DFT results

Within B3LYP, ordered Na0.5Li0.5Cl (space group P4/mmm) (biaxially strained by -4.5% in the (001) plane) is found to have a calculated band gap of 7.44 eV.
In4ZnMgO8 (space group F-43m) was studied in PBE0@PBE, where its calculated band gap equals 3.87 eV.
OsNbLi2O6 (space group R3) (biaxially strained by +2.4% in the (0001) plane) was studied in LDA, where its calculated band gap equals 0.00 eV.
Within GGA-PBEsol, Al2GaPAs2 (space group P3m1) (biaxially strained by +2% in the (0001) plane) is found to have a calculated band gap of 1.07 eV.
Pd4GeSi (space group C2/m) (at 6 GPa) was studied in LDA (VWN), where its calculated band gap equals 0.00 eV.
Within GGA-PBE, ordered Ge0.25Si0.75O2 (space group C2) is found to have a calculated band gap of 4.76 eV.
CoNi3Si8 (space group C2/m) was studied in revPBE, where its calculated band gap equals 0.00 eV.
Within r²SCAN, AlBN2 (space group P-4m2) ((100)-plane biaxial strain: +2%, cell clamped out of plane) is found to have a calculated band gap of 3.56 eV.
Within GW (G0W0 from PBE), wurtzite ZnS (space group P63mc) is found to have a calculated band gap of 3.44 eV. When it is measured, the band gap is 3.91 eV (2H, 2 K, gap at Gamma).
Within GW (G0W0 from PBE), MgSn3O4 (space group Cm) is found to have a calculated band gap of 1.75 eV.
A sheet of H2FeO2 (-1% biaxial strain in its plane) was studied in r²SCAN (remark: doubtful: the gap is so narrow that the bands may be crossed or inverted), where its calculated band gap equals 0.11 eV.
Within LDA, SnGe4S3Te2 (space group R3m) is found to have a calculated band gap of 0.30 eV.
Al4PAs2Sb (space group Pmm2) (+3% biaxial strain in the (001) plane, other dimensions held) was studied in HSE06@PBE, where its calculated band gap equals 1.48 eV.
Co2NiSi6 (space group C2/m) (C2/m order) was studied in vdW-DF-cx, where its calculated band gap equals 0.00 eV.
A two-dimensional crystal of InCl was studied in GLLB-SC, where its calculated band gap equals 4.70 eV.
Within LDA, Ru3AgPt (space group R3m) is found to have a calculated band gap of 0.00 eV.
GaN ((0001)-plane biaxial strain: +1%, cell clamped out of plane) was studied in GW (G0W0 from PBE), where its calculated band gap equals 2.94 eV. When unstrained GaN (P63mc) is measured, the band gap is 3.5 eV (bulk).
GaAlN2 (space group P3m1) was studied in HSE06@PBE, where its calculated band gap equals 4.10 eV.
TaZrSi2 (space group P4/mmm) was studied in LDA, where its calculated band gap equals 0.00 eV.
Within HSE06@PBE, NbTaLi2O6 (space group R3) (uniaxial strain ε = +1.6% along [11-20]) is found to have a calculated band gap of 5.40 eV.
Ge2BiGaS5 (space group P3m1) (external pressure of 6 GPa) was studied in LDA, where its calculated band gap equals 0.00 eV.
wurtzite GaP (space group P63mc) was studied in GW (G0W0 from PBE), where its calculated band gap equals 2.05 eV. Experimentally, GaP (P63mc) has a band gap of 2.19 eV (nanostructure, film, 10 K, photoluminescence excitation).
Within GGA-PBE, Li2CaSi2 (space group I4/mmm) (external pressure of 6 GPa) is found to have a calculated band gap of 0.00 eV.
Within HSEsol, a sheet of YSnSbS4 (on the lattice of ScSnSbS4) is found to have a calculated band gap of 1.40 eV.